Computed values

ordered Cs$_{1.5}$Rb$_{0.5}$KBi [P3m1, trigonal] was studied in r²SCAN, where its volume equals 53 Å³ per atom.

Within r²SCAN, Bi$_{2}$YS$_{4}$Cl [C2/m, monoclinic] is found to have a volume of 25 Å³ per atom.

Within r2SCAN+D4, Al4CO4 [Cmc21] (+1% uniaxial strain along [001]) is found to have a volume of 12 Å³ per atom. As measured, unstrained Al4CO4 (Cmc21) has a volume of 12.46 Å³/atom (diffraction).

NbS3-I [P-1] (-0.8% biaxial strain in the (001) plane) was studied in rev-vdW-DF2, where its volume equals 19 Å³ per atom.

Rb$_{2}$PuO$_{2}$Cl$_{4}$ [C2/m, monoclinic] (under biaxial strain of +2.4% in the (001) plane) was studied in CHGNet 0.3.0 (machine-learned potential), where its volume equals 30 Å³ per atom. In experiments on unstrained Rb2PuO2Cl4 (C2/m), the volume is 26.12 Å³/atom (100 K, diffraction).

Within PET-OMat-S (machine-learned potential), CrN [I4/mmm] (-1% biaxial strain in the (110) plane) is found to have a volume of 9 Å³ per atom. In experiments on unstrained CrN (Fm-3m), the volume is 8.92 Å³/atom (diffraction).

Within r²SCAN, SnSi4Ge4C [Cm] is found to have a volume of 20 Å³ per atom.

Cu$_{4}$As$_{6}$N$_{12}$O [I$\bar{4}$3m, cubic] (at p = 3 GPa) was studied in GGA-PBEsol, where its volume equals 12 Å³ per atom.

Ti5CrMn6 [Immm] (-1.5% uniaxial strain along [010]) was studied in r²SCAN, where its volume equals 13 Å³ per atom.

Within optPBE-vdW, Ag$_{2}$InBS$_{4}$ [I$\bar{4}$, tetragonal] is found to have a volume of 21 Å³ per atom.

Hg$_{3}$S$_{2}$Se [P$\bar{4}$m2, tetragonal] (P$\bar{4}$m2-type order, 44% pairs of dissimilar atoms) was studied in r²SCAN, where its volume equals 27 Å³ per atom.

C14Cl8S2 [P21/c] was studied in SevenNet-l3i5+D3(BJ) (machine-learned potential), where its volume equals 17 Å³ per atom.

Within r²SCAN, FePSe [P2$_{1}$/c, monoclinic] (+0.75% [001] uniaxial strain) is found to have a volume of 15 Å³ per atom.

ScAg2GaS4 [C2] (I-4 order) was studied in PET-MAD-S 1.6 (machine-learned potential), where its volume equals 23 Å³ per atom.

Hf$_{4}$NbCN$_{4}$ [R3m, rhombohedral] was studied in r²SCAN, where its volume equals 12 Å³ per atom.

C$_{16}$H$_{6}$S$_{6}$ [C2/c, monoclinic] (at p = 0.5 GPa) was studied in r2SCAN+D3(BJ), where its volume equals 12 Å³ per atom. Experiment gives C16H6S6 (C2/c) at ambient pressure a volume of 12.73 Å³/atom (160 K, diffraction).

Within SOGGA, Ag₄TiGeS₆ [Cm, no. 8] (P = 8 GPa) is found to have a volume of 17 Å³ per atom.

Within GGA-PBEsol, Mn$_{5}$Ga$_{2}$Sn [I$\bar{4}$m2, tetragonal] (remark: not the ground state) is found to have a volume of 13 Å³ per atom.

Within rev-vdW-DF2, ordered Hf$_{0.2}$Zr$_{0.8}$SeTe [P3m1, trigonal] (-1.5% [1$\bar{1}$00] uniaxial strain) is found to have a volume of 27 Å³ per atom.

Co$_{3}$AgCu$_{2}$ [P3m1, trigonal] was studied in GGA-PBEsol, where its volume equals 12 Å³ per atom.

Within r²SCAN, LiSb$_{3}$O$_{8}$ [P2$_{1}$/c, monoclinic] is found to have a volume of 11 Å³ per atom.

Within r²SCAN, ScRhIn$_{5}$ [P4/mmm, tetragonal] (+1% [100] uniaxial strain) is found to have a volume of 22 Å³ per atom.

Within MACE-MPA-0 (machine-learned potential), ordered Cu$_{2}$Te$_{0.5}$Se$_{2.5}$ [I4/m, tetragonal] is found to have a volume of 19 Å³ per atom.

krypton [P6$_{3}$/mmc, hexagonal] was studied in HSE06+D3, where its volume equals 56 Å³ per atom.